Calculated properties

compound, symmetry, theory, remark, result, measured
CrMoO4, Cmmm, DFT (r2SCAN), -, maximum local moment m_max 2.33 μ_B; saturation magnetization 0.00 T; FM stabilisation energy against the most favourable competing order -32 meV per magnetic atom, -
pyrochlore V₂Lu₂O₇, -, hybrid DFT (HSE06), -, maximum local moment m_max 0.82 μ_B; saturation magnetization 0.19 T; FM stabilisation energy against the most favourable competing order 5 meV per magnetic atom, "ordered moment 0.95 μB (powder, for V, 5 K, SQUID saturation moment per V), net moment 0.176 μB/atom (at 5 K, by magnetisation measurements, on a polycrystal)"
MgFe₂O₉P₂, Pnma, r²SCAN+U, -, maximum local moment m_max 4.00 μ_B; saturation magnetization 0.00 T; FM stabilisation energy against the most favourable competing order -87 meV per magnetic atom, -
intermetallic MnNi₄Ga₃, P4/mmm, DFT (r2SCAN), -, maximum local moment m_max 3.73 μ_B; saturation magnetization 0.00 T; abs((N_↑ − N_↓)/(N_↑ + N_↓)) at EF 0.00 %; FM stabilisation energy against the most favourable competing order -11 meV per magnetic atom, -
Fe9Ga7O24, P1, DFT (r2SCAN), -, maximum local moment m_max 3.81 μ_B; saturation magnetization 0.14 T; FM stabilisation energy against the most favourable competing order -249 meV per magnetic atom, -
Cu3Ni(OH)6Cl2, R-3m, r²SCAN+U+rVV10, -, maximum local moment m_max 1.71 μ_B; saturation magnetization 0.00 T; FM stabilisation energy against the most favourable competing order -12 meV per magnetic atom, -
lithium iron chromium oxide Li₃FeCr₂O₆, C2/m, r²SCAN+U, -, maximum local moment m_max 3.97 μ_B; saturation magnetization 0.00 T; FM stabilisation energy against the most favourable competing order -44 meV per magnetic atom, -
titanium vanadium oxide TiV₂O₄, C2/m, r²SCAN+U, -, maximum local moment m_max 1.87 μ_B; saturation magnetization 0.00 T; abs((N_↑ − N_↓)/(N_↑ + N_↓)) at EF 0.00 %; FM stabilisation energy against the most favourable competing order -128 meV per magnetic atom, -
Th₂SiN₂, I4/mmm, DFT (r2SCAN), the magnetic order is undecided, maximum local moment m_max 0.54 μ_B; saturation magnetization 0.00 T; abs((N_↑ − N_↓)/(N_↑ + N_↓)) at EF 0.00 %; FM stabilisation energy against the most favourable competing order -2 meV per magnetic atom, -
cesium cobalt selenide Cs₂CoSe₂, Ibam, DFT (r2SCAN), -, maximum local moment m_max 2.33 μ_B; saturation magnetization 0.00 T; FM stabilisation energy against the most favourable competing order -92 meV per magnetic atom, -
Mn₄OF₆, P4₂/nmc, r²SCAN+U, -, maximum local moment m_max 4.18 μ_B; saturation magnetization 0.00 T; FM stabilisation energy against the most favourable competing order -25 meV per magnetic atom, -
Nb₂Se₂S, P2₁/m, DFT (r2SCAN), the magnetic order is undecided, maximum local moment m_max 0.09 μ_B; saturation magnetization 0.01 T; abs((N_↑ − N_↓)/(N_↑ + N_↓)) at EF 6 %; FM stabilisation energy against the most favourable competing order 2 meV per magnetic atom, -
manganese nickel platinum antimonide Mn₂NiPtSb₂, R3m, DFT (r2SCAN), -, maximum local moment m_max 3.99 μ_B; saturation magnetization 0.86 T; abs((N_↑ − N_↓)/(N_↑ + N_↓)) at EF 44 %; FM stabilisation energy against the most favourable competing order 131 meV per magnetic atom, -
sodium nickel oxide Na₅Ni₉O₁₆, P2/m, r²SCAN+U, -, maximum local moment m_max 1.67 μ_B; saturation magnetization 0.19 T; abs((N_↑ − N_↓)/(N_↑ + N_↓)) at EF 100 %; FM stabilisation energy against the most favourable competing order -37 meV per magnetic atom, -
LiMo₃O₁₃P₃, P2₁/m, r²SCAN+U, -, maximum local moment m_max 1.75 μ_B; saturation magnetization 0.09 T; FM stabilisation energy against the most favourable competing order -2 meV per magnetic atom, -
strontium copper nickel nitride Sr₂CuNiN₂, P2₁/c, DFT (r2SCAN), -, maximum local moment m_max 0.76 μ_B; saturation magnetization 0.11 T; abs((N_↑ − N_↓)/(N_↑ + N_↓)) at EF 99 %; FM stabilisation energy against the most favourable competing order 6 meV per magnetic atom, -
scandium telluride Sc₃Te, Cmcm, DFT (r2SCAN), the magnetic order is undecided, maximum local moment m_max 0.20 μ_B; saturation magnetization 0.12 T; abs((N_↑ − N_↓)/(N_↑ + N_↓)) at EF 12 %; FM stabilisation energy against the most favourable competing order 2 meV per magnetic atom, -
Mn3Nb6O11, P-3m1, DFT (r2SCAN), -, maximum local moment m_max 4.14 μ_B; saturation magnetization 0.00 T; FM stabilisation energy against the most favourable competing order -48 meV per magnetic atom, -
copper cadmium fluoride CuCdF₄, P2₁/c, r²SCAN+U, the magnetic order is undecided, maximum local moment m_max 0.81 μ_B; saturation magnetization 0.14 T; FM stabilisation energy against the most favourable competing order 0.0 meV per magnetic atom, -
lanthanum manganese silicide LaMn₂Si₂, I4/mmm, DFT (r2SCAN), -, maximum local moment m_max 3.53 μ_B; saturation magnetization 0.00 T; abs((N_↑ − N_↓)/(N_↑ + N_↓)) at EF 0.00 %; FM stabilisation energy against the most favourable competing order -127 meV per magnetic atom, "ordered moment 2.4 μB (for Mn, roughly, the total moment in a canted structure, at 2 K, by neutron diffraction), saturation moment per atom 0.616 μB (ThCr2Si2 type, powder, 4.2 K, at 20 kOe, Faraday method)"
CoTeO₃, Pnma, hybrid DFT (HSE06), -, maximum local moment m_max 2.63 μ_B; saturation magnetization 0.00 T; FM stabilisation energy against the most favourable competing order -10 meV per magnetic atom, -
lanthanum iron indium sulfide La₃FeInS₇, P6₃, DFT (r2SCAN), the magnetic order is undecided, maximum local moment m_max 3.39 μ_B; saturation magnetization 0.00 T, -
Hf3Co4Ge2Si2, Immm, DFT (r2SCAN), -, maximum local moment m_max 0.62 μ_B; saturation magnetization 0.15 T; abs((N_↑ − N_↓)/(N_↑ + N_↓)) at EF 1 %; FM stabilisation energy against the most favourable competing order 4 meV per magnetic atom, -
magnesium vanadium oxide Mg₂VO₃, P3̄m1, r²SCAN+U+rVV10, -, maximum local moment m_max 2.16 μ_B; saturation magnetization 0.00 T; FM stabilisation energy against the most favourable competing order -283 meV per magnetic atom, -
Fe, I4̄3m, DFT (r2SCAN), -, maximum local moment m_max 3.12 μ_B; saturation magnetization 2.61 T; abs((N_↑ − N_↓)/(N_↑ + N_↓)) at EF 19 %; FM stabilisation energy against the most favourable competing order 53 meV per magnetic atom, "Fe (bcc, Im-3m): saturation magnetisation 2.145 T; Fe (γ, Fm-3m): ordered moment 0.7 μB (for Fe, neutron diffraction)"
Ti4O3N, Pm-3m, DFT (r2SCAN), -, maximum local moment m_max 0.71 μ_B; saturation magnetization 0.04 T; abs((N_↑ − N_↓)/(N_↑ + N_↓)) at EF 1 %, -
VMnCoGa, P-43m, DFT (r2SCAN), -, maximum local moment m_max 2.65 μ_B; saturation magnetization 0.01 T; abs((N_↑ − N_↓)/(N_↑ + N_↓)) at EF 70 %, "VMnCoGa (alloy, Fm-3m): saturation moment per atom 0.0925 μB (5 K, magnetization)"
lanthanum chromium selenide LaCrSe₃, Pnma, DFT (r2SCAN), -, maximum local moment m_max 2.94 μ_B; saturation magnetization 0.00 T; FM stabilisation energy against the most favourable competing order -2 meV per magnetic atom, -
Mn3Ga4Ge2, C2, DFT (r2SCAN), -, maximum local moment m_max 3.33 μ_B; saturation magnetization 0.00 T; abs((N_↑ − N_↓)/(N_↑ + N_↓)) at EF 0.00 %; FM stabilisation energy against the most favourable competing order -116 meV per magnetic atom, -
intermetallic Fe₂Co₃Al, P3̄m1, DFT (PBEsol), -, maximum local moment m_max 2.73 μ_B; saturation magnetization 1.68 T; abs((N_↑ − N_↓)/(N_↑ + N_↓)) at EF 4 %; FM stabilisation energy against the most favourable competing order 90 meV per magnetic atom, -
CuC₆H₁₀O₄N₂·2H₂O, P2₁, r²SCAN+rVV10, -, maximum local moment m_max 0.65 μ_B; saturation magnetization 0.00 T; FM stabilisation energy against the most favourable competing order -1 meV per magnetic atom, -
magnesium vanadium oxide MgVO₃, Cmcm, hybrid DFT (HSE06), the magnetic order is undecided, maximum local moment m_max 0.71 μ_B; saturation magnetization 0.00 T; FM stabilisation energy against the most favourable competing order -1 meV per magnetic atom, -